Crystal	Symmetry	Theory	Result	observed
orthorhombic ZrO2	Pnma	the learned potential PET-MAD, at its own relaxed structure and not DFT's	MLIP-relaxed volume 11.84 Å3/atom; MLFF-predicted E_form after MLFF relaxation -3.735 eV/atom; machine-learned force field energy above the hull of competing phases at MLFF-optimised geometries 21 meV/atom	ZrO2 (P21/c): volume 11.72 Å³/atom (diffraction); ZrO2 (monoclinic, P21/c): formation enthalpy -1080 kJ/mol (298 K)
Y2Ni2O5	P-1	r2SCAN+U	cell volume per atom 12.4 Å3/atom	-
orthorhombic Fe3BiO6	P212121	r2SCAN+U+rVV10	formation energy -1.59 eV/atom	-
monoclinic LaSbTe3	Pm	r2SCAN+rVV10	calculated density 6.62 g/cc; energy relative to competing phases 54 meV/atom; cohesion energy 3.88 eV/atom; electronic DOS g(EF) 0.17 per eV per atom	-